Calculated properties

At the r2SCAN level, monoclinic SnGe5SeTe5 [Cm, monoclinic] shows a mean atomic volume of 28.2 A^3/atom.
At the r2SCAN level, orthorhombic RbKS [Pnma, orthorhombic] shows a mean atomic volume of 32.5 A^3/atom.
According to r2SCAN, monoclinic Cu2ZnGeS2Te2 [C2, monoclinic] (under biaxial strain of +2.4% in the (001) plane) has a mean atomic volume of 23.1 A^3/atom.
According to PBEsol, Ga3PAsSb [P3m1] (P3m1 order with 25% unlike pairs) has a mean atomic volume of 23.7 A^3/atom.
According to PBEsol, cubic MgBe3Te4 [P-43m, cubic] has a mean atomic volume of 24.8 A^3/atom.
Experimentally, LaH2 (Fm-3m) has a volume of 15.00 Å³/atom (diffraction). At the HSEsol level, fluorite-type LaH2 [Fm-3m, cubic] shows a mean atomic volume of 14.7 A^3/atom.
At the N12 level, rhombohedral CdBe3S3Te [R3m, rhombohedral] shows a mean atomic volume of 18.1 A^3/atom.
In the lab, BaTiO3 (Pm-3m) at ambient pressure shows a volume of 13.14 Å³/atom (298 K, diffraction). According to PBEsol, cubic BaTiO3 [Pm-3m, cubic] (at p = 8 GPa) has a mean atomic volume of 12.1 A^3/atom.